Calculated properties

BaCF2O3Zn (P63/m, hexagonal) was studied in PBEsol, where its volume equals 12.4 Å³ per atom. In experiments on it, the volume is 12.56 Å³/atom (diffraction).
H2TeO3 (P1) was studied in PBEsol, where its volume equals 11.0 Å³ per atom.
Within PET-MAD-S 1.6 (machine-learned potential), Al2CS (R-3m, rhombohedral) is found to have a volume of 11.9 Å³ per atom.
Within MACE-MPA-0+D3(BJ) (machine-learned potential), AlB7N8 (Fmm2, orthorhombic) (remark: doubtful: it relaxed to a cell whose proportions differ from the given one's by over 8%) is found to have a volume of 10.7 Å³ per atom.
Ga3SbN4 (P-43m) was studied in PET-OMat-S (machine-learned potential), where its volume equals 13.6 Å³ per atom.
Within SevenNet-0 (machine-learned potential), TiNiSi4 (R-3m) (-1.5% uniaxial strain along [1-100]) is found to have a volume of 15.0 Å³ per atom.
Within PBE, Fe2Ge2Sr (Pmmn, orthorhombic) is found to have a volume of 18.4 Å³ per atom.
ordered Si0.625Ge0.375 (P-43m, cubic) (P = 0.5 GPa) was studied in PBEsol, where its volume equals 20.8 Å³ per atom.